Calculated properties

[DFT (PBE)] C15 Zn2Hf (Fd-3m, no. 227): N(E) within ~0.2 eV of EF = 1.111 states/eV per atom
[DFT (PBE)] beta-YDS (C2/m, no. 12): d_min(Y–first shell) = 2.252 Å, maximum distance from Y to its first-shell neighbors = 2.326 Å
[RPBE] ordered In0.5Ga0.5Sb (P3m1, no. 156): volume per atom = 34.3 Å³ per atom
[DFT (PBE)] ordered Cd0.2Hg0.8Se (I-4m2, no. 119): volume per atom = 30.6 Å³ per atom
[r2SCAN meta-GGA] stannic oxide (SnO2) (Fd-3m, no. 227): volume per atom = 28.4 Å³ per atom [observed: SnO2 (P42/mnm): volume 11.92 Å³/atom (diffraction)]
[DFT (PBE)] triclinic CuWO4 (P-1): net spin moment = 0.17 μ_B/atom
[revTPSS] CdCaLi4Ge2 (R-3m, no. 166), +2% biaxial strain in the (0001) plane: N(E) within ~0.2 eV of EF = 0.236 states/eV per atom
[DFT (PBE)] GaInO3 (Cm, no. 8), +2% uniaxial strain along [010], other dimensions held: directional harmonic mean hole mass ⟨1/mh*⟩⁻¹ = 2.250 m_0